Computed values

At the GFN1-xTB (tight binding) level, GeC (germanium carbide) (R-3m) shows a theoretical energy gap of 1.33 eV.
At the revPBE level, BeCdSSe (P3m1) ((0001) plane strained biaxially by -0.75%) shows an electron band mass of 0.17 m0.
At the PET-MAD-S 1.6 (machine-learned potential) level, AlBP2 (R3m) (+0.8% uniaxial strain along [0001]) (remark: without LO-TO splitting) shows a top zone-centre optical mode of 701 1/cm.
At the PBEsol level, half-Heusler titanium cobalt antimonide ((001) plane strained biaxially by +1.2%) shows a volumetric mass density of 7.586 g/cc, a mean NN distance of 2.533 Å, a shortest bond length from Sb to its first coordination sphere of 2.533 Å, a maximum first-shell bond length around antimony of 2.533 Å and a strain perpendicular to the (001) plane of -0.744 %.
At the revPBE level, CaCN2 (calcium cyanamide) (R-3m) (at a pressure of 10 GPa) shows a theoretical minimum vertical band gap of 4.246 eV.
At the PBEsol level, cubic Ca3PCl3 ((001) plane strained biaxially by -3%) shows a lowest optical-branch frequency at the BZ center (negative for an imaginary mode) of 52.72 1/cm, an average κL at 300 K of 3.301 W m-1 K-1, a lattice contribution to the thermal conductivity normal to the c axis at 300 K of 3.705 W m-1 K-1, a c-axis phonon thermal conductivity κph at T = 300 K of 2.493 W m-1 K-1 and an average lattice thermal conductivity of the isotopically pure crystal at 300 K of 3.356 W m-1 K-1.
According to PBEsol, Pb (lead) (I41/amd) (remark: doubtful) has an average electron speed at the Fermi level of 11.72 10⁵ m/s.
In the lab, unstrained NaNbS2 (P63/mmc) shows a volume of 17.81 Å³/atom (diffraction). According to PBEsol, NaNbS2 (P63/mmc) (-1% [0001] uniaxial strain) has a volume per atom of 17.4 Å³ per atom.